Compound  Space group  System  Functional  Volume [Å³ per atom]  expt.
Bi2S3  R-3c, no. 167  -  HSE06 hybrid DFT  28  Bi2S3 (Pnma): volume 25.35 Å³/atom (diffraction)
Ca5NbO6  C2/m  -  PET-OMat-S (machine-learned potential)  14  -
NOSb  Cc, no. 9  -  DFT (PBEsol)  20  -
AlAu2Pt  I-4m2, no. 119  -  MACE-MPA-0 (machine-learned potential)  16  -
Ca6S5Se  C2/m, no. 12  -  PET-OMAD-S (machine-learned potential)  23  -
CuNbRu2  Fm-3m, no. 225  -  r2SCAN-L  14  -
Ca2IO6Tl  R3, no. 146  -  DFT (PBEsol)  15  -
BaTaN2  R-3m  -  r2SCAN+D3(BJ)  14  -
orthorhombic tridymite (SiO2)  C2221  +1% biaxial strain in the (001) plane  r2SCAN meta-GGA  15  unstrained SiO2 (C2221): volume 15.08 Å³/atom (diffraction)
AsAuBe  P6_3mc, no. 186  -  PET-MAD-S 1.6 (machine-learned potential)  18  -
Pt3Au6ZnHg2  Cmm2  +1% biaxial strain in the (100) plane  GAM  18  -
MoWS6  C2/m  -  DFT (PBEsol)  19  -
ordered K1.5Na0.5N2F  Cm, no. 8  -  DFT (PBEsol)  17  -
C5Mo2Si3  R3m, no. 160  biaxial ε∥ = +2%, (0001) plane  HISS  11  -
ordered Mg0.75Hg0.25S  P-43m, no. 215  at 3 GPa  r2SCAN+D4  22  -
CoTa2  I4/mcm, no. 140  -  r2SCAN meta-GGA  15  volume 15.49 Å³/atom (diffraction)
BeTe2Zn  P-4m2, no. 115  -  r2SCAN meta-GGA  26  -
ordered Cd0.25Zn0.75Se0.5Te0.5  R3m, no. 160  ε_[11-20] = +2.25%, uniaxial  Stillinger-Weber (force field)  27  -
Al4In3Ga  P4/mmm  -  r2SCAN meta-GGA  20  -
InAuCu2Sn8  I4/mmm  -  r2SCAN meta-GGA  25  -
Ge4OS7  P1, no. 1  -  r2SCAN meta-GGA  23  -
Ga4N3P  P6_3mc, no. 186  -  DFT (PBEsol)  13  -
Gd3Na2RbS6  C2/m, no. 12  -  DFT (PBEsol)  24  -
NbZr2CN2  I4mm  -  PET-OMAD-S (machine-learned potential)  12  -